{"formula": "NaNiMoF₆ (sodium nickel molybdenum fluoride)", "sg": "P321, No. 150", "xc": "r2SCAN+U", "total magnetic moment per atom [μ_B/atom]": 0.1}
{"formula": "Ti₂ZrN₃I₃", "sg": "Pmmn, No. 59", "xc": "r2SCAN+rVV10", "average volume per atom [Å³ per atom]": 22}
{"formula": "Si₄H₉Cl₅", "sg": "P1, No. 1", "xc": "r2SCAN+D4", "average volume per atom [Å³ per atom]": 18}
{"formula": "TaB₂ (tantalum boride)", "sg": "R3̄m, No. 166", "lab value": "TaB2 (P6/mmm): volume 8.98 Å³/atom (diffraction)", "xc": "DFT-PBE", "average volume per atom [Å³ per atom]": 10}
{"formula": "V₈O₇F₂", "sg": "R3̄m, No. 166", "xc": "r2SCAN+rVV10", "maximum local magnetic moment [μ_B]": 2.12, "volume magnetization μ_0M [T]": 0.00, "energy change from FM to the most stable non-FM ordering [meV per magnetic atom]": -418.8}
{"formula": "H₅O₄P", "sg": "P1, No. 1", "xc": "r2SCAN+rVV10", "formation enthalpy [eV per atom]": -1.3}
{"formula": "RbSn₂Cl₅ (rubidium tin chloride)", "sg": "I4/mcm, No. 140", "xc": "r2SCAN+rVV10", "average volume per atom [Å³ per atom]": 28}
{"formula": "intermetallic LuAg₂Zn", "sg": "Fm3̄m, No. 225", "xc": "DFT-r2SCAN", "formation energy with respect to competing phases [meV/atom]": 83}